PbTi2Zr2As [No. 107] was studied in HSE06 hybrid DFT, where its V/N equals 19.4 A^3/atom.

Within MS1, VTa3Hf2C6 [No. 164] is found to have a V/N of 11.1 A^3/atom.

InCdSc2 [No. 225] was studied in BEEF-vdW, where its V/N equals 22.6 A^3/atom.

Within DFT (PBEsol), AlSc2Si2 [No. 71] is found to have a V/N of 17.2 A^3/atom.

YSeI [No. 59] (-3% biaxial strain in the (001) plane) was studied in HSE06+D3, where its V/N equals 35.6 A^3/atom.

CoNb4 [No. 87] was studied in SOGGA11, where its V/N equals 16.5 A^3/atom.

scheelite calcium wolframate (-1% uniaxial strain along [001]) was studied in optB88-vdW, where its V/N equals 13.2 A^3/atom. In experiments on unstrained CaWO4 (I41/a), the volume is 13.02 Å³/atom (298 K, diffraction).

In2Ga2AlAs3P2 [Cm] was studied in r²SCAN+D3(BJ), where its V/N equals 23.5 A^3/atom.